Ti8CN3 in Cmmm, (100) surface, 7.0 Å film by r2SCAN -> calculated band gap E_g 0.00 eV
rhombohedral bismuth selenide by r²SCAN+D3(BJ) -> lattice constant a 4.144 Å, unit cell dimension c 29.26 Å, theoretical density 7.498 g/cm^3, average nearest-neighbour interatomic distance 2.896 Å, mean interlayer spacing ⟨d⟩ 9.754 Å; vs experimental value: a = 4.143, c = 28.636 Å (rhombohedral alpha, hexagonal setting), density = 7500 kg/m³
GaAlPAs in P3m1 by HSE06 -> calculated widest band gap in the vicinity of the Fermi level 1.931 eV, calculated energy separation between the highest filled and lowest empty states 1.931 eV
ordered Cd0.5Zn0.5S in P3m1, trigonal, Te_S (next to 1 Cd and 3 Zn), 1 in 18 by HSE06@PBE -> calculated widest band gap in the vicinity of the Fermi level 2.400 eV, calculated energy separation between the highest filled and lowest empty states 2.400 eV
zinc-blende cadmium selenide by PET-OMAD-S+D3(BJ) (machine-learned potential) -> bulk modulus B_0 56 GPa; vs experimental value: CdSe (P63mc): bulk modulus = 53 GPa
InGaAs2 in P3m1, (11-20) surface, 8.4 Å film by r²SCAN+D3(BJ) -> E_vac − E_VBM 5.38 eV
Ga2NP(100) slab in Pmn21, orthorhombic, 5.2 Å film by PBEsol -> average nearest-neighbour interatomic distance 1.999 Å, geometric slab thickness excluding atomic radii 4.288 Å, closest atom–atom distance 1.856 Å
MoSTe in P-3m1, As substituting for S, 1 in 8 by LDA (remark: doubtful: it includes the strain energy of another functional's geometry) -> substitution energy E_sub 1.60 eV
GaAlAsSb(11-20) slab in R3m, rhombohedral, 10.6 Å film by PBE -> EA 4.28 eV
NbTiS4 in P-6m2, hexagonal by r²SCAN+D3(BJ) -> average DOS within approximately ±0.4 eV of the Fermi level 0.481 states/eV per atom
Cd3Hg3Se2Te4 in P3m1, trigonal, neutral V_Hg (site 1 of 3), 36-atom cell, from the pure elements by PBE (remark: doubtful) -> E_f 1.66 eV
RuNiCu3 in I4mm, (110) surface, 5.3 Å film by PBEsol -> average nearest-neighbour interatomic distance 2.460 Å, geometric slab thickness excluding atomic radii 3.528 Å, closest atom–atom distance 2.411 Å
BeZn2S3 in P3m1, trigonal, In_Zn (site 2 of 2), 12.5% In by r²SCANh (remark: doubtful) -> total spin moment per cell 0.500 Bohr magnetons, maximum atom-resolved spin moment 0.141 Bohr magnetons
scandium aluminate (ScAlO3) in R3c, rhombohedral by PBE -> bulk modulus B_0 180 GPa; vs experimental value: ScAlO3 (orthorhombic perovskite, Pnma): bulk modulus = 218 GPa (298 K)
Zr3S4Se2 in C2/m, monoclinic, isolated sheet, 2 layers by LDA -> calculated minimum vertical band gap 0.705 eV
4H-SnSe2 in P63mc, sheet, 3 layers by r²SCAN+D3(BJ) (remark: doubtful) -> EA 5.42 eV; vs experimental value: SnSe2 (P-3m1): electron affinity = 5.18 eV (n-type)
AlAs, (110) film, about 8 Å thick by r2SCAN -> E_vac − E_VBM 5.67 eV
alpha-quartz germanium dioxide(0001) slab, 5.7 Å film by PBEsol -> surface energy per unit area 1.77 J/m^2
silicon carbide (SiC) in Amm2, orthorhombic, Si-site vanadium (next to 4 C), under +3% of biaxial strain in the (001) plane (on the ordered crystal's own axes), 1 in 16 by PBEsol -> total spin moment per cell 1 Bohr magnetons, maximum atom-resolved spin moment 0.923 Bohr magnetons
Zn2Ga3AlO8 in R-3m by PBEsol+D3(BJ) (remark: doubtful: it includes the strain energy of another functional's geometry) -> formation enthalpy -2.10 eV per atom
PbCdSSe(11-20) slab in R3m, rhombohedral, 8.5 Å film by r2SCAN -> E_vac − E_VBM 5.50 eV
CoNiSi4 in P4/mmm, tetragonal, neutral V_Co, 24-atom cell by r2SCAN -> average DOS within approximately ±0.4 eV of the Fermi level 0.202 states/eV per atom
IrMoO5 in Amm2, (110) surface, 4.1 Å film by SCAN (remark: doubtful) -> average DOS within approximately ±0.2 eV of the Fermi level 0.100 states/eV per atom
Sn3PtSe8 in C2/m, monoclinic, isolated sheet, 1 layer by HSE06@PBE -> calculated minimum vertical band gap 1.447 eV
LuScSi2O7 in C2, monoclinic by HSE03 (remark: doubtful: it includes the strain energy of another functional's geometry) -> enthalpy of mixing ΔH_mix from the C2/m end members Sc2Si2O7 and Lu2Si2O7 1.003 meV per atom
orthorhombic ZnSb in Pbca, (010) surface, 3.8 Å film by PBE (remark: doubtful: it includes the strain energy of another functional's geometry) -> surface energy per unit area 0.25 J/m^2
Fe4Pt4Ni3Pd in P1, triclinic by r2SCAN -> magnetic moment 1.41 Bohr magnetons per atom
NiCuAl3(11-20) slab in P3m1, trigonal, 4.1 Å film by EAM (force field) -> surface energy per unit area 1.14 J/m^2
β-PtI2 in P21/c, (001) surface, 13.6 Å film by HSE06@PBE -> EA 5.16 eV
AgCu2AuSn2 in I4mm, tetragonal by PET-OMAD-S (machine-learned potential) (remark: without LO-TO splitting) -> ω_max(Γ) 182 1/cm
As2Se3 in C2/m, neutral Se-on-As antisite (3-fold site), 30-atom cell, Se-rich by PBE+D3 (remark: doubtful: it includes the strain energy of another functional's geometry) -> E_f 0.96 eV
CoAu(110) slab in P4/mmm, tetragonal, 9.8 Å film by EAM (force field) -> surface energy per unit area 1.41 J/m^2